Calculated properties

formula & symmetry & case & functional & result & experiment \\
\hline
MgSr5O6 & C2/m, #12 & - & r2SCAN meta-GGA & lowest optical-branch frequency at the BZ center (negative for an imaginary mode) -89.44 1/cm; one-third of the trace of the high-frequency dielectric tensor 3.532; direction-averaged n(0) 1.879 & - \\
In3AlP2As2 & Pmm2 & - & DFT (PBEsol) & calculated E_gap 0.49 eV & - \\
AuCu & P6/mmm, #191 & - & HSE06 hybrid DFT & heat of formation 0.12 eV/atom & AuCu (P4/mmm): formation enthalpy = -18 kJ/mol (at 320 K, by liquid tin solution calorimetry) \\
TiHfMg2O6 & R3, #146 & under uniaxial strain of -1.5% in the [0001] direction & DFT (PBEsol) & cell volume per atom 10.6 Å³ per atom & - \\
LiAg & R-3m & - & HISS & electronic density of states near the Fermi level (within about 0.2 eV) 0.279 states/eV per atom; mean Fermi velocity ⟨vF⟩ 12.03 10⁵ m/s & - \\
Ru3Ga & I4/mmm & on the lattice of Mn3Ga & PBEsol+SOC & calculated E_gap 0.00 eV & - \\
InGaAlN3 & P3m1 & +2% uniaxial strain along [0001] & PET-OMAD-S (machine-learned potential) & cell volume per atom 12.5 Å³ per atom & - \\
PtAu & P4/mmm & 3 + 3 superlattice & DFT (PBEsol) & electronic density of states near the Fermi level (within about 0.4 eV) 0.877 states/eV per atom; direction-averaged Drude plasma frequency 5.771 eV; ab-plane unscreened plasma frequency 6.182 eV; c-axis unscreened plasma energy 4.847 eV; direction-averaged ρλ 7.762 10⁻¹⁶ Ω m²; in-plane ρ0 × λ (⊥ c) 6.736 10⁻¹⁶ Ω m² & - \\
BiIr4Hf4Sb3 & P-43m, #215 & - & DFT (PBEsol) & isotropic aggregate VP 4.365 km/s; transverse sound velocity vt of the polycrystalline aggregate 2.293 km/s; Debye temperature (elastic) 277.6 K & - \\
InAl2As2Sb & Pm & - & DFT (PBEsol) & G_Hill 30.67 GPa; Young's modulus (Voigt–Reuss–Hill average) 78.42 GPa; Poisson's ratio (Hill) 0.279; Vickers hardness (empirical model) 4.631 GPa; isotropic aggregate VP 4.647 km/s & - \\
Rb3ClBr2 & P-3m1 & - & DFT-LDA & K0 21 GPa & - \\
Pd2KP2 & I4/mmm, #139 & - & DFT (PBEsol) & heat of formation -0.47 eV/atom & - \\
vanadium pentoxide & P-1, #2 & under uniaxial strain of +1% in the [100] direction & vdW-DF-cx & calculated E_gap 1.76 eV & unstrained V2O5 (Pmmn): optical gap = 2.31 eV (powder, diffuse reflectance) \\
Au3Ag4 & Immm & - & r2SCAN meta-GGA & unit-cell parameter a 2.876 Å; length of lattice vector b 4.152 Å; unit-cell parameter c 20.36 Å; crystal density 13.97 g/cm^3; average nearest-neighbor distance ⟨dNN⟩ 2.876 Å; shortest Ag–neighbor distance in the first coordination shell 2.876 Å & - \\
Ba3Sb2O8 & R-3m, #166 & (0001) biaxial strain, ε = -1.2% & HSE06 hybrid DFT & lattice strain perpendicular to the (0001) planes 0.780 % & - \\
Al2B3N5 & Imm2, #44 & (001)-plane biaxial strain: +2%, cell clamped out of plane & TM & calculated E_gap 3.11 eV & - \\